Calculations on MgAs2 (I4122) with SG4 yield a CBM effective mass of 0.12 m_e. With RPA@r2SCAN, we obtain for BaTaO3 (Pm-3m) a formation energy of -3.11 eV/atom. With SevenNet-l3i5 (machine-learned potential), we obtain for cubic Nb-V-Cr compound NbVCr<sub>4</sub> (F-43m, #216) (1 + 1 superlattice) a volume per atom of 13.0 A^3/atom. Experimentally, YOs2 (P63/mmc) has a formation enthalpy of -74.4 kJ/mol (powder, direct synthesis calorimetry at 1473 K). With PBEsol, we obtain for cubic Y-Os compound YOs<sub>2</sub> (Fd-3m, #227) a formation energy of -0.23 eV/atom. Calculations on tetragonal barium magnesium zinc nitride Ba<sub>2</sub>MgZnN (P4/mmm, #123) with HSE06 yield a calculated band-gap energy of 0.00 eV. Experimentally, SnO2 (P42/mnm) has a refractive index of 1.997 (at 589 nm). With HSE06, we obtain for alpha-PbO2-type SnO<sub>2</sub> (Pbcn, #60) a strong optical absorption onset E<sub>onset</sub> at 10 μm⁻¹ of 4.946 eV, an optical reflectance for 589 nm light of 10.39 %, an index of refraction at 589 nm of 1.951, an optical extinction coefficient at a wavelength of 589 nm of 0.000, an index of refraction at 193 nm of 2.169 and an optical extinction coefficient at a wavelength of 193 nm of 0.361. With rVV10, we obtain for tetragonal Mo-Fe-Ir compound MoFeIr<sub>2</sub> (P4/mmm, #123) an electronic density of states near the Fermi level (within about 0.4 eV) of 0.843 states/eV per atom. With TPSS, we obtain for monoclinic copper aluminum gallium oxide Cu<sub>2</sub>AlGaO<sub>4</sub> (P2/c, #13) (2 + 2 superlattice) a CBM effective mass of 0.57 m_e.